Task: estimate the GFN1-xTB (tight binding) result for Ga₅P₃As₂ [C2] (-2% biaxial strain in the (010) plane).
Answer: atomic volume 22.5 Å^3/atom

Task: estimate the mBEEF result for Mg₂LaAs₂ [P-3m1] (+4.5% biaxial strain in the (0001) plane).
Answer: atomic volume 25.1 Å^3/atom

Task: estimate the r2SCAN+D3(BJ) result for BaBiTe₂F [C2/m].
Answer: atomic volume 31.8 Å^3/atom

Task: estimate the r2SCAN+D3(BJ) result for SeTe [C2/m] (+2% biaxial strain in the (001) plane).
Answer: atomic volume 30.7 Å^3/atom

Task: estimate the PET-OMat-S (machine-learned potential) result for Ca₂CoO₃ [Immm].
Answer: atomic volume 12.5 Å^3/atom
Experiment gives Ca2CoO3 (Cm) a volume of 19.71 Å³/atom (diffraction).

Task: estimate the HSE06+D3(BJ) result for C6H2F4O2 [P21/c].
Answer: atomic volume 11.0 Å^3/atom

Q: What does MACE-MPA-0 (machine-learned potential) give for CaYCo2Si [Imm2] (remark: doubtful: it relaxed to a cell whose proportions differ from the given one's by over 8%)?
A: The atomic volume is 17.8 Å^3/atom.

Task: estimate the PBEsol result for KPH [P1] (-3% uniaxial strain along [100]).
Answer: atomic volume 23.2 Å^3/atom

Q: What does PET-OMAD-S+D3(BJ) (machine-learned potential) give for Li₂SnI₄ [P1] (P1 order with 38% unlike pairs)?
A: The atomic volume is 30.0 Å^3/atom.

Q: What does LDA give for TaS₂ [R-3m]?
A: The atomic volume is 18.5 Å^3/atom.
Experiment gives TaS2 (Fmm2) a volume of 35.06 Å³/atom (diffraction).

Task: estimate the r²SCAN result for Ba₂SrWO₆ [C2/m] (+2.25% biaxial strain in the (010) plane).
Answer: atomic volume 16.3 Å^3/atom

Q: What does PBEsol give for Fe₈Ag [I4/mmm] (-3.6% biaxial strain in the (001) plane)?
A: The atomic volume is 11.6 Å^3/atom.